Simulation summary

## Gd₁₃Bi₃O₂₄ [Pm]
r2SCAN meta-GGA results
E_f: -3.22 eV/atom

## β-PdBi₂
r²SCAN+rVV10 results
shear modulus: 17 GPa
Young modulus: 46 GPa

## Ba2AlTaO6 [P63mc]
HSE06 hybrid DFT results
net magnetization: 0.00 Bohr magnetons per atom

## NaLiSn2N2 [Pmc21], (001) surface
r²SCAN+rVV10 results
remark: may be polar
surface energy per unit area: 0.70 J/m^2

## Cr₂Te₄O₁₁ [P2₁]
r2SCAN meta-GGA results
average volume per atom: 15.1 A^3/atom
experimental value: Cr2Te4O11 (P21/c): volume = 14.93 Å³/atom (diffraction)

## Nb22Se5S6 [C2/m]
r²SCAN+rVV10 results
average volume per atom: 17.8 A^3/atom

## CuReO₄ [P1̄]
r²SCAN+U+rVV10 results
E_f: -1.47 eV/atom

## AlOF [Pnma]
HSE06 hybrid DFT results
computed direct band gap: 7.84 eV

## CrRhO₃ [R32]
HSE06 hybrid DFT results
net magnetization: 0.00 Bohr magnetons per atom

## Cs₂In₆Ge₃Te₁₄ [P3̄m1]
HSE06 hybrid DFT results
computed band-gap energy: 1.15 eV

## CaNiAs₂ [Cmcm], hydrogen in an interstitial position
r2SCAN meta-GGA results
Eb of one added H atom: -0.62 eV
ΔV_rel(H_i): 5.6 Å3
ΔM_tot of the cell on adding one H atom: 0.00 μB

## trirutile-type LiNbMoO₆
HSE06 hybrid DFT results
computed direct band gap: 3.57 eV
computed E_gap with SO coupling: 3.46 eV

## GaAlIr₂Te₈ [P2]
r²SCAN+D4 results
net magnetization: 0.00 Bohr magnetons per atom

## VO(AsO₄) [Pnma]
r²SCAN+rVV10 results
energy gain on self-trapping of an excess electron: 0.49 eV
self-trapped electron level depth: 1.14 eV
self-trapping energy EST of an electron polaron on a metal or metalloid atom: 0.49 eV

## CsTh₃N₄ [R3̄m]
r²SCAN+rVV10 results
bulk modulus B0: 109 GPa

## CuBe₂AlTe₄ [Pmn2₁]
r²SCAN+rVV10 results
mass density: 5.21 g/cm³
decomposition energy (negative if stable): 20 meV atom⁻¹
atomization energy per atom: 3.62 eV/atom